crystal; symmetry; case; method; remark; result; measured
Sb₂AsNF; No. 12; -; r2SCAN meta-GGA; doubtful: it includes the strain energy of another functional's geometry; energy of formation -0.38 eV/atom; -
Sn₂HfS₆; No. 148; -; DFT (PBE); -; mean electron mass 0.47 m_e; -
RuWTa₂; No. 123; -; DFT (PBE); -; calculated band gap 0.00 eV; -
CuO; P42/mmc; (101) surface, 10.3 Å film; DFT-LDA; -; work function 5.86 eV; CuO (C2/c): work function = 5.34 eV (photoemission)
L10 PdNi; -; -; DFT (PBEsol); -; "density 10.88 g/cm³; mean distance to the nearest neighbour 2.589 Å; mean distance from Ni to its 12 nearest neighbours 2.614 Å; mean distance from Pd to its 12 nearest neighbours 2.614 Å"; -
HfTiSi4; F222; (110) surface, 6.3 Å film; DFT (PBEsol); -; "mean distance to the nearest neighbour 2.486 Å; distance between the film's outermost nuclei 5.624 Å; shortest distance between two atoms 2.418 Å"; -
AlInO₃; No. 161; -; DFT (PBE); -; calculated band gap 2.28 eV; -
Ni2AgSn; Fm-3m; Li substituting for Ni, 1 in 16; MACE-MPA-0 (machine-learned potential); -; substitution energy -0.73 eV; -
PtRh(110) surface; No. 123; 9.6-Å-thick slab; DFT (PBEsol); -; surface energy 2.53 J/m2; -
TiZrN₂; No. 166; neutral O in an interstitial position, supercell size: 28 atoms, reference: pure elements; MACE-MPA-0 (machine-learned potential); -; defect formation energy 0.20 eV; -
Zr₂HfN₃; No. 164; neutral vacancy on the N sublattice (next to 3 Hf and 3 Zr), 24 atoms per supercell; DFT (PBE); -; density of states within about 0.4 eV of the Fermi level 0.340 states/eV per atom; -
La₂O₂Se; No. 164; As at the Se position, on 1 of 6 sublattice sites; MACE-MPA-0 (machine-learned potential); -; substitution energy 2.32 eV; -
Hf2ZrS2Se4; -; Sc substituting for Hf (next to 1 S and 5 Se) in a sheet, 1 in 6; DFT (PBE); -; substitution energy 0.21 eV; -
Si₅C₂Ge₃; No. 5; Sn at the Ge position (site 1 of 2), on 1 of 9 sublattice sites; PBE+D3(BJ); doubtful: it includes the strain energy of another functional's geometry; substitution energy 0.47 eV; -
Ge₄TeS₃; No. 160; -; DFT (PBE); -; volume 24.4 Å³/atom; -
TiZr₂HfO₈; No. 111; La at the Zr position, on 1 of 4 sublattice sites; DFT (PBE); doubtful: it includes the strain energy of another functional's geometry; substitution energy 2.43 eV; -
C54 TiSi₂(100) surface; No. 70; 4.8-Å-thick slab; DFT (PBEsol); -; density of states within about 0.2 eV of the Fermi level 0.640 states/eV per atom; -
SnNiAg₂; -; (100) film, thickness t ≈ 9 Å (ordered-cell indices); DFT (PBE); doubtful; density of states within about 0.2 eV of the Fermi level 0.555 states/eV per atom; -
epsilon-TaN(10-10) surface; No. 189; 6.0-Å-thick slab; DFT (PBEsol); -; density of states within about 0.2 eV of the Fermi level 0.544 states/eV per atom; -
Nb₃AsP₂(010) surface; No. 44; 10.1-Å-thick slab; AM05; doubtful: it includes the strain energy of another functional's geometry; surface energy 2.68 J/m2; -
ScGe(010) surface; No. 63; 15.2-Å-thick slab; DFT (PBE); -; surface energy 0.99 J/m2; -
BiTeI; No. 156; sheet, 1-layer; r²SCAN+D3(BJ); -; "mean distance to the nearest neighbour 3.118 Å; height between the outermost atoms 3.785 Å; lattice constant a 4.365 Å"; -
MnP-type NiSi; Pnma; -; DFT (PBE); -; "lattice constant a 5.201 Å; lattice constant b 3.334 Å; lattice constant c 5.640 Å; density 5.894 g/cm³; mean distance to the nearest neighbour 2.289 Å; shortest distance between two atoms 2.289 Å"; a = 5.182, b = 3.334, c = 5.619 Å (powder X-ray diffraction, on the paper's own axes), density = 5.92 g/cm³
Si₂CN₄(100) surface; No. 41; 11.1-Å-thick slab; PBE0@PBE; -; ionization energy 7.84 eV; -
Ti2SeS; Imm2; -; r2SCAN meta-GGA; -; density of states within about 0.2 eV of the Fermi level 0.163 states/eV per atom; -
Ag₂F; No. 164; -; SevenNet-l3i5 (machine-learned potential); -; energy of formation -0.73 eV/atom; formation enthalpy = -212 kJ/mol, or -0.732 eV/atom
rutile GeO2; P42/mnm; neutral O vacancy, 24-atom cell, Ge-rich; DFT-LDA; -; defect formation energy 2.22 eV; -
2H-GaS; -; sheet, thickness of 2 layers; PBE+D3(BJ); -; mean electron mass 0.52 m_e; -
Al₄Cu₂CoIr; No. 35; Fe at the Co position, on 1 of 4 sublattice sites; vdW-DF-C09; doubtful: it includes the strain energy of another functional's geometry; substitution energy 0.35 eV; -
Hf3As2S3; P-62m; -; DFT (PBE); -; density of states within about 0.2 eV of the Fermi level 0.153 states/eV per atom; -
Al₃In₂ScN₆; No. 157; -; DFT (PBEsol); doubtful; hole mass (harmonic mean over directions) 2.761 m_e; -
LiBO₂(010) surface; No. 14; 10.9-Å-thick slab; HSE06@PBE; -; calculated band gap 6.94 eV; bulk LiBO2 (P21/c): optical gap = 7.56 eV (vacuum-UV transmission cutoff)